| compound | space group | system | functional | volume [A^3/atom] | experimental value |
|---|---|---|---|---|---|
| CsCl-type thorium monoantimonide | - | - | GGA-PBE | 28.8 | ThSb (Fm-3m): volume = 31.52 Å³/atom (diffraction) |
| Ge2 Li2 O7 Sn1 | C2/c, No. 15 | - | r²SCAN | 11.2 | - |
| CoGaS3 | Cmc21 | - | r²SCAN+rVV10 | 20.5 | - |
| Bi1 F6 Pb1 Tl1 | P-6, No. 174 | - | r²SCAN | 15.7 | - |
| Ir3 Np2 Pb1 | P6₃/mmc, No. 194 | - | r²SCAN | 19.9 | - |
| C2 Ce1 Re3 | P6/mmm, No. 191 | - | r²SCAN | 13.2 | - |
| Fe3Br5F2 | P2/m | - | r²SCAN+U | 25.1 | - |
| Br4 H8 N2 | P-42m, No. 111 | - | r²SCAN+rVV10 | 15.2 | - |
| Li1 Mg4 Ni2 Sb3 | P3m1, No. 156 | spin polarization neglected | r²SCAN | 19.7 | - |
| Ag2 Cs2 S4 V1 | Ibam, No. 72 | - | r²SCAN+rVV10 | 26.0 | - |
| Cu2 S3 Sc1 | R3m, No. 160 | - | GGA-PBE | 18.2 | - |
| Ge5 Os7 Ru2 Ti6 | R3m, No. 160 | - | r²SCAN | 14.2 | - |
| Ba1 Fe8 La1 | I4/mmm, No. 139 | - | r²SCAN | 19.3 | - |
| F6 K1 Mo2 Na1 | I4/mmm, No. 139 | - | r²SCAN+U | 18.0 | - |
| Cl1 Fe1 Mo1 O4 | P4/nmm, No. 129 | - | GGA-PBE | 18.7 | volume = 16.24 Å³/atom (diffraction) |
| Ba1 Cl4 Tl2 | I4/mmm, No. 139 | - | r²SCAN+rVV10 | 29.8 | - |
| MnFe₂O₄ (manganous ferrite) | Pmn2₁, No. 31 | - | r²SCAN+U | 14.2 | MnFe2O4 (Fd-3m): volume = 10.96 Å³/atom (diffraction) |
| CaNi2As2 | I4/mmm | - | r²SCAN+rVV10 | 16.1 | - |
| Ir1 La1 Si2 | Cmcm, No. 63 | - | r²SCAN | 19.5 | - |
| Ge1 O6 Th2 | C2/c, No. 15 | - | r²SCAN | 13.7 | - |
| As3 Cu4 P5 Si1 | P-1, No. 2 | - | HSE | 17.6 | - |
| As3 Ba2 F1 Mn3 | P4/nmm, No. 129 | - | r²SCAN+rVV10 | 22.3 | - |
| Al4 Mn3 Ni8 Zn1 | P4/mmm, No. 123 | - | r²SCAN | 11.9 | - |
| H3 I1 Mn2 O3 | P2₁/m, No. 11 | - | r²SCAN+rVV10 | 14.0 | - |